* ordered BeTe₀.₇₅Se₀.₂₅ (Amm2, orthorhombic), biaxially strained by +1% in the (010) plane: DFT-HSE06 calculated band-gap energy 2.51 eV
* CaTlSeCl (R3m, rhombohedral): DFT-HSE06 calculated band-gap energy 3.14 eV
* CuSiO₃ (Pmma, orthorhombic): LC-ωPBE (remark: not the ground state) calculated band-gap energy 9.01 eV [experiment: CuSiO3 (dehydrated dioptase, R-3): band gap 3.52 eV (powder, 300 K, UV-VIS reflectance)]
* TaW₂Ru (C2/m, monoclinic): MS0 calculated band-gap energy 0.00 eV
* ordered HfAuIn₀.₂₅Ga₀.₇₅ (P4̄3m, cubic), P = 2 GPa: AM05 calculated band-gap energy 0.50 eV
* MoAs2 (C2/m), -0.8% biaxial strain in the (001) plane: HISS calculated band-gap energy 0.00 eV [experiment: unstrained MoAs2 (C2/m): band gap 0 eV (a metal, no gap)]
* AgInTe2 (I-42m), -0.5% biaxial strain in the (110) plane: GW (G₀W₀@r2SCAN) calculated band-gap energy 1.84 eV [experiment: unstrained AgInTe2 (I-42d): band gap 0.96 eV]
* Nb₃Ir (Pm3̄n, cubic), +1% (001) biaxial strain, out-of-plane dimension fixed: DFT-PBEsol calculated band-gap energy 0.00 eV [experiment: unstrained Nb3Ir (A15, Pm-3n): band gap 0 eV (a metal, no gap)]
* LiCd2AlS4 (I-42m): AK13 calculated band-gap energy 3.98 eV
* CsInSe2 (C2/c): HSEsol calculated band-gap energy 2.84 eV [experiment: CsInSe2 (phase not stated): band gap 2.81 eV]
* orthorhombic Cd₂SnO₄, biaxially strained by -1.2% in the (100) plane: GW (G₀W₀@r2SCAN) calculated band-gap energy 1.79 eV
* open-framework Si (Si24) (Cmcm, orthorhombic), [010]–[001] shear strain: +1.12%: r2SCAN+rVV10 calculated band-gap energy 0.66 eV [experiment: unstrained Si (Si24, Cmcm): band gap 1.35 eV (quasi-direct)]
* GaB₄As₅ (Cm, monoclinic): AM05 calculated band-gap energy 0.51 eV
* BaTiV₂O₈ (P3̄m1, trigonal), keeping the BaHfV₂O₈ lattice: DSH calculated band-gap energy 5.15 eV
* Zn₃V₂O₈ (P1̄, triclinic): MS0 calculated band-gap energy 2.78 eV [experiment: Zn3V2O8 (Cmce): band gap 2.96 eV (powder, UV-vis absorption edge with integrating sphere)]
* ordered GaAs₀.₅Sb₀.₅ (P3m1, trigonal): DFT-HSE06 calculated band-gap energy 0.20 eV [experiment: GaAs0.5Sb0.5 (alloy, F-43m): band gap 0.81 eV]
* RbAgH₂Cl₄ (I222, orthorhombic): DFT-HSE06 calculated band-gap energy 4.79 eV
* La2OS2 (P4/nmm): HSEsol calculated band-gap energy 0.70 eV
* YScGeO₅ (C2/c, monoclinic): B3PW91 calculated band-gap energy 5.62 eV
* Co2Fe3 (C2/m), -2.4% biaxial strain in the (001) plane: DFT-HSE06 calculated band-gap energy 0.00 eV
* ScSnIO₆ (P312, trigonal), biaxially strained by +1.2% in the (0001) plane: DFT-HSE06 calculated band-gap energy 2.15 eV
* LaYInAl (Imm2): optB88-vdW calculated band-gap energy 0.00 eV
* ScTiCu4GeAl (P4/mmm): DFT-HSE06 calculated band-gap energy 0.00 eV
* Nb₃Co₂Cu (P3̄m1, trigonal), ε_[112̄0] = -2%, uniaxial: DFT-HSE06 calculated band-gap energy 0.00 eV